{"compound": "Ti3Si", "space_group": "Cmcm", "system": "no spin", "method": "r2SCAN", "density [g/cm³]": 4.61, "cohesive energy [eV/atom]": 5.15, "states at Fermi level [per eV per atom]": 0.814}
{"compound": "Cs3LiMo6Se8", "space_group": "P-1", "method": "r2SCAN", "density [g/cm³]": 5.70, "cohesive energy [eV/atom]": 4.08}
{"compound": "Cd3Te2F2", "space_group": "P42/nmc", "method": "r2SCAN+rVV10", "formation energy [eV per atom]": -1.28}
{"compound": "Hf3Ge", "space_group": "I-4", "method": "PBEsol", "bulk modulus [GPa]": 128}
{"compound": "Cu2S3", "space_group": "C2", "method": "HSE06", "calculated least direct gap [eV]": 1.54}
{"compound": "Dy2O2(O2)", "space_group": "C2/m", "system": "(1 1 -1)-oriented surface", "method": "r2SCAN", "remark": "4f levels left out", "ionization energy [eV]": 5.56}
{"compound": "Cu2B2SeS3", "space_group": "C2", "method": "r2SCAN+rVV10", "magnetic moment [μB per atom]": 0.00}
{"compound": "Cs2Au2TiTe4", "space_group": "P42/mcm", "method": "HSE06", "calculated band gap [eV]": 1.24}
{"compound": "NdAg9Au17", "space_group": "Imm2", "method": "r2SCAN", "shear modulus [GPa]": 20, "Young's modulus [GPa]": 58}
{"compound": "BeMoN2", "space_group": "P63mc", "method": "r2SCAN", "formation energy [eV per atom]": -0.91}
{"compound": "HfGe2F8", "space_group": "C2/m", "system": "(0 0 1)-oriented surface", "method": "r2SCAN+rVV10", "surface energy [J/m²]": 0.12}
{"compound": "CsRb2NaW2S8", "space_group": "P-3m1", "method": "HSE06+D3", "calculated least direct gap [eV]": 2.92, "density [g/cm³]": 3.88}
{"compound": "Ti2Fe2Os2AlSb", "space_group": "P-4m2", "system": "(1 0 1)-oriented surface, without spin polarization", "method": "r2SCAN", "remark": "may be polar", "surface energy [J/m²]": 2.78}
{"compound": "MgTe", "space_group": "Pnma", "method": "HSE06", "calculated least direct gap [eV]": 2.93, "calculated band gap with spin-orbit coupling [eV]": 2.75, "experimental value": "MgTe (F-43m): band gap = 3.6 eV; MgTe (zincblende, F-43m): band gap = 3.4 eV (direct, low temperature)"}
{"compound": "AgGa11O17", "space_group": "Cmcm", "method": "r2SCAN", "density [g/cm³]": 5.55, "energy above competing phases [meV/atom]": 45, "cohesive energy [eV/atom]": 4.79}
{"compound": "Mg3Pt17Ga4", "space_group": "I4/mmm", "method": "r2SCAN", "magnetic moment [μB per atom]": 0.00}